Compound & Space group & System & Method & Remark & Result & measured \\
\hline
rhombohedral LiRuO$_3$ & R-3 & - & HSE03 & doubtful: the gap is so narrow that the bands may be crossed or inverted & theoretical direct gap E$_g$,dir 0.171 eV & - \\
cinnabar (mercury(II) sulfide) & P3$_2$21 & - & HSE06+D3(BJ) & - & theoretical direct gap E$_g$,dir 2.152 eV & band gap 2.1 eV (red form) \\
rhombohedral RbCl$_3$ & R-3m & constrained to the KCl$_3$ lattice & GW (G0W0@PBE) & - & theoretical direct gap E$_g$,dir 6.158 eV & - \\
tetragonal carbon diselenide & P4$_2$/mnm & pressure: 2 GPa & DD-RSH-CAM & - & theoretical direct gap E$_g$,dir 3.137 eV & - \\
monoclinic CH$_5$NO$_2$ & Pc & pressure: 1 GPa & HSE06+D3 & - & theoretical direct gap E$_g$,dir 6.528 eV & - \\
triclinic C$_{12}$H$_{10}$N$_2$Te$_2$ & P1 & pressure: 4.5 GPa & HSE06+D3(BJ) & - & theoretical direct gap E$_g$,dir 2.174 eV & - \\
monoclinic Hf$_3$Si$_3$N$_8$ & C2 & (001) plane strained biaxially by +0.5% & HSE06@PBE & - & theoretical direct gap E$_g$,dir 3.112 eV & - \\
orthorhombic Mg$_2$AgF$_5$ & Cmcm & (001) plane strained biaxially by -2% & HSE06 & - & theoretical direct gap E$_g$,dir 4.339 eV; elastic strain energy 4.192 meV/atom; mean in-plane stress (negative in compression) -2.704 GPa & - \\
VMnFeSn & F-43m & - & HSE06 & doubtful & theoretical direct gap E$_g$,dir 1.578 eV & - \\
trigonal HfZrSiO$_6$ & P3m1 & constrained to the HfZrTiO$_6$ lattice & HSEsol & - & theoretical direct gap E$_g$,dir 3.843 eV & - \\
rhombohedral Rb$_4$CdAs$_2$ & R-3m & - & r2SCAN & - & theoretical direct gap E$_g$,dir 0.964 eV & - \\
Cd3P2O8 & P-1 & - & PBEsol & - & theoretical direct gap E$_g$,dir 2.707 eV & - \\
TlRbLa2O4 & P-6m2 & - & PBEsol & - & theoretical direct gap E$_g$,dir 2.187 eV & - \\
orthorhombic Pb$_2$CdS$_2$Se & Imm2 & [001]–[100] shear strain: +1.5% & evGW0@r²SCAN & - & theoretical direct gap E$_g$,dir 1.657 eV & - \\
monoclinic C$_4$H$_4$N$_8$ & P2$_1$/c & - & DD-RSH-CAM & - & theoretical direct gap E$_g$,dir 4.788 eV & - \\
rhombohedral GaLuO$_3$ & R3m & - & r2SCAN & - & theoretical direct gap E$_g$,dir 1.878 eV & - \\
kyanite (Al2SiO5) & P-1 & +3% uniaxial strain along [010], other dimensions held & HSE06 & - & theoretical direct gap E$_g$,dir 7.487 eV; uniaxial stress σ (positive in tension) 10.58 GPa & unstrained Al2SiO5 (kyanite, P-1): band gap 9.4 eV (300 K, normal-incidence specular reflectance) \\
tetragonal Mg$_3$Cd$_2$ZnTe$_6$ & P-4m2 & uniaxial [001] strain of +1.5%, laterally clamped & HSE12s & - & theoretical direct gap E$_g$,dir 2.325 eV & - \\
rhombohedral Be$_4$CdSe$_2$Te$_3$ & R3m & - & HSE06 & - & theoretical direct gap E$_g$,dir 2.768 eV; directionally averaged hole effective mass (harmonic mean) 0.337 m₀ & - \\
Ba2ScBiHf2O9 & Cmmm & - & optB88-vdW & - & theoretical direct gap E$_g$,dir 2.368 eV & - \\
KBaAs & F-43m & on the lattice of KBaSb & HSE06 & - & theoretical direct gap E$_g$,dir 1.661 eV; Hill shear modulus 8.09 GPa; aggregate Young's modulus Y (VRH) 19.60 GPa; single-crystal elastic constant C11 32.61 GPa; single-crystal elastic constant C12 0.72 GPa; single-crystal elastic constant C44 4.94 GPa & - \\
C8H6Br2N2 & Pca21 & - & MS-PBEl & - & theoretical direct gap E$_g$,dir 3.304 eV & - \\
monoclinic LiNb$_{13}$O$_{33}$ & C2/m & [100]–[010] shear strain: +0.75% & HISS & doubtful: the cells may differ in a second way, such as a distortion that only some of them made, so their differences needn't come from the stated change & theoretical direct gap E$_g$,dir 4.466 eV; directionally averaged hole effective mass (harmonic mean) 6.729 m₀ & - \\
CH3SiNO & Pnma & on the lattice of CH3GeNO & HSE06+D3(BJ) & - & theoretical direct gap E$_g$,dir 7.172 eV; directionally averaged hole effective mass (harmonic mean) 2.818 m₀ & - \\
Mg2Zn3S2Te3 & R3m & -3% uniaxial strain along [1-100] & HSE06 & - & theoretical direct gap E$_g$,dir 1.477 eV; elastic strain energy 4.780 meV/atom; uniaxial stress σ (positive in tension) -1.817 GPa & - \\
BiO2 & C2/c & - & HSE06 & - & theoretical direct gap E$_g$,dir 2.636 eV & optical gap 2.0 eV (at an unstated temperature) \\
trigonal ZrAs$_2$O$_6$F$_2$ & P-3m1 & - & GW (G0W0@HSE06) & - & theoretical direct gap E$_g$,dir 7.421 eV & - \\
Li2Si3O7 & Pbcm & -0.8% uniaxial strain along [100] & r2SCAN & - & theoretical direct gap E$_g$,dir 6.082 eV & - \\
trigonal Mg$_2$CdZnO$_4$ & P3m1 & (0001) plane strained biaxially by +2.4% & r2SCAN & - & theoretical direct gap E$_g$,dir 1.276 eV & - \\
triclinic ZrSnPt$_2$Se$_8$ & P1 & - & mTASK & - & theoretical direct gap E$_g$,dir 1.453 eV & - \\
orthorhombic hafnium(IV) oxide & Pmn2$_1$ & [100]–[010] shear strain: +3.38% & LDA (VWN) & - & theoretical direct gap E$_g$,dir 3.970 eV & unstrained HfO2 (phase not stated): smallest direct gap 5.9 eV \\
monoclinic Ba$_2$GeSe$_4$ & P2$_1$/m & - & PBEsol & - & theoretical direct gap E$_g$,dir 1.259 eV & - \\